Calculated properties

| Compound | Space group | System | measured | Theory | Remark | Vacuum work function [eV] |
|---|---|---|---|---|---|---|
| monoclinic TiNb2Al9 | C2/m | (100) facet, 20.4 Å thick layer | - | DFT-PBE | - | 4.37 |
| hexagonal GaSn | P63/mmc | (10-10) facet, 11.5 Å thick layer | - | DFT-PBE | - | 3.94 |
| Ti3SnS8 | - | niobium substituting for titanium in a sheet, substituted fraction x = 1/9 | - | DFT-PBE | - | 5.71 |
| orthorhombic SnSi2CGe2 | Imm2 | (010) facet, 5.8 Å thick layer | - | DFT-PBEsol | - | 4.86 |
| rhombohedral HfTaC2 | R-3m | (11-20) facet, 8.0 Å thick layer | - | DFT-PBE | - | 3.69 |
| ScTaB2 | Pmn21 | (100) surface, 7.8 Å film | - | DFT-PBEsol | - | 3.67 |
| orthorhombic Ni2GeSi | Pmm2 | (110) facet, 4.6 Å thick layer | - | PW91 | - | 4.79 |
| WGeSn | C2/m | (100) surface, 13.0 Å film | - | DFT-r2SCAN | - | 4.50 |
| ZrHfN2 | P4/mmm | (110) surface, 6.8 Å film | - | DFT-PBE | - | 2.27 |
| AuCuSb | Pmm2 | (010) surface, 14.7 Å film | - | r2SCAN+SOC | - | 4.86 |
| Ti2Nb3CN4 | Immm | (010) surface, 4.3 Å film | - | DFT-PBEsol | - | 3.05 |
| rhombohedral PdAu | R-3m | (11-20) facet, 9.8 Å thick layer | - | rSCAN | - | 5.10 |
| IrAl | - | slab model of the (110) surface, slab thickness of about 11 Å | - | rev-vdW-DF2 | - | 5.27 |
| eta-AuSn4 | Ccce | (001) facet, 6.7 Å thick layer | - | DFT-PBE | - | 3.99 |
| lanthanum monobismuthide | - | slab model of the (001) surface, about 10 Å thick, with lutetium in place of the outermost lanthanum | - | DFT-PBE | - | 4.15 |
| MnFeO2 | I41/amd | (001) surface, 8.9 Å film | - | DFT (LDA) | - | 3.85 |
| rhombohedral Ti2CO | R-3m | (11-20) facet, 9.0 Å thick layer | - | PBE+U | - | 3.20 |
| tetragonal KCuMnS2 | I-4m2 | (100) facet, 5.8 Å thick layer | - | WC | - | 3.64 |
| WMo | P21/m | (001) surface, 10.3 Å film | - | DFT-PBEsol | - | 4.30 |
| delta′-LiAl3 | Pm-3m | (111) facet, 11.6 Å thick layer | - | PBE+D3(BJ) | - | 3.97 |
| monoclinic NbWS4 | Cm | ultrathin sheet, layer number N = 1 | - | DFT-PBE | - | 5.88 |
| rhombohedral calcium subnitride | R-3m | (11-20) facet, 5.3 Å thick layer | Ca2N (R-3m): work function 2.6 eV (photoemission) | DFT-r2SCAN | - | 2.36 |
| trigonal WMoN2 | P3m1 | (11-20) facet, 4.4 Å thick layer | - | DFT-PBE | - | 3.66 |
| rock-salt hafnium(III) nitride | Fm-3m | (001) facet, 6.8 Å thick layer | HfN (Fm-3m): work function 3.7 eV | optB88-vdW | - | 2.23 |
| monoclinic ZrTiTe4 | P2/m | ultrathin sheet, 2 layers thick | - | PBE+D3(BJ) | - | 4.89 |
| PdSbTe | P213 | (001) surface, 10.0 Å film | - | DFT (LDA) | - | 4.87 |
| orthorhombic titanium monosilicide | Cmmm | (100) facet, 9.1 Å thick layer | - | DFT (LDA) | - | 4.14 |
| tetragonal RuNiAl3 | I4mm | (100) facet, 7.6 Å thick layer | - | DFT-r2SCAN | - | 4.05 |
| hexagonal niobium(IV) selenide | P63/mmc | ultrathin sheet, 4 layers thick | NbSe2 (P63/mmc): work function 5.9 eV | optB88-vdW | - | 5.81 |
| arsenolamprite (arsenic) | - | ultrathin sheet, 3 layers thick | As (R-3m): work function 3.75 eV (polycrystal, not well substantiated, photoelectric) | PBEsol+D3(BJ) | - | 4.37 |
| orthorhombic NiGe | Pnma | (100) surface, 8.0 Å film | - | WC | - | 4.56 |
| tetragonal ScVMnCo | P4mm | (110) facet, 4.1 Å thick layer | - | AM05 | doubtful | 3.02 |